{"compound": "Bi₁₂RhTa₂TcO₂₈ (001)", "space_group": "P1, #1", "method": "r2SCAN meta-GGA", "remark": "may be polar", "surface energy [J/m2]": 0.57}
{"compound": "La3ZnAlS7", "space_group": "P63", "method": "r²SCAN+rVV10", "net magnetic moment [μB/atom]": 0.00}
{"compound": "PaV₂Si₂C", "space_group": "I4/mmm, #139", "method": "r2SCAN meta-GGA", "volume [Å³/atom]": 15.2}
{"compound": "Al₇Te₈I₃Cl₂", "space_group": "P1, #1", "method": "r²SCAN+D4", "density [g/cm³]": 4.11, "energy above competing phases [meV/atom]": 22}
{"compound": "Ru₂MnSn", "space_group": "Cmcm, #63", "observed": "Ru2MnSn (Fm-3m): ordered moment = 3.4 μB (for Mn, 15 K, neutron powder diffraction)", "method": "r2SCAN meta-GGA", "largest atomic moment [μB]": 3.62, "magnetisation [T]": 0.00, "size of the spin polarisation at Fermi level [%]": 0.00, "lead of parallel spins over the best other order [meV per magnetic atom]": -29}
{"compound": "Ga₂AlS₄", "space_group": "R-3m, #166", "system": "nonmagnetic calculation", "method": "r²SCAN+rVV10", "volume [Å³/atom]": 20.4}
{"compound": "NiIrGa₃", "space_group": "P3m1, #156", "method": "r²SCAN+rVV10", "computed band gap [eV]": 0.00}
{"compound": "Li₃Au₄ (41-50)", "space_group": "R-3, #148", "system": "slab: large", "method": "r2SCAN meta-GGA", "adsorption energy of H by r2SCAN [eV]": -0.16, "adsorption energy of S by r2SCAN [eV]": -1.24, "adsorption energy of H less that of S by r2SCAN [eV]": 1.07}
{"compound": "Cu₂ZnSiTe₂Se₂ (30-1)", "space_group": "C2, #5", "method": "r2SCAN meta-GGA", "surface energy [J/m2]": 0.41}
{"compound": "Nb₄MoTe₄", "space_group": "I4/m, #87", "method": "r2SCAN meta-GGA", "volume [Å³/atom]": 23.9}
{"compound": "LaPd₃Si (001)", "space_group": "P4mm, #99", "method": "DFT (PBEsol)", "surface energy [J/m2]": 1.28}
{"compound": "Hf₄C₃Sb₂", "space_group": "P-3m1, #164", "system": "nonmagnetic calculation", "method": "r2SCAN meta-GGA", "formation energy [eV/atom]": -0.88}